DFT results

At the PET-OMAD-S+D3(BJ) (machine-learned potential) level, CO2 (R-3c) (remark: without LO-TO splitting) shows an ω$_{max}$(Γ) of 2380 cm-1. As measured, CO2 (alpha-CO2 (cubic), Pa-3) has a highest zone-centre phonon of 2344 cm⁻¹ (film, 65 K, infrared transmission spectroscopy).

According to r2SCAN+D3(BJ), orthorhombic AlOBr (Pmmn, no. 59) has a Voigt–Reuss–Hill shear modulus of 36.62 GPa, a Young's modulus (Voigt–Reuss–Hill average) of 89.17 GPa and a ν$_{H}$ of 0.217.

At the HSE06 level, rhombohedral Mg$_{2}$Hg$_{3}$Te$_{5}$ (R$\bar{3}$m, no. 166) (remark: doubtful: the k-mesh, or the interpolation on it, may be too coarse) shows a D(E) averaged from about 0.2 eV below to about 0.2 eV above E$_{F}$ of 0.329 states/eV per atom.

According to HSE06@PBE, a sheet of ZrS2 (on the lattice of SnS2) has a theoretical min. direct gap of 2.890 eV.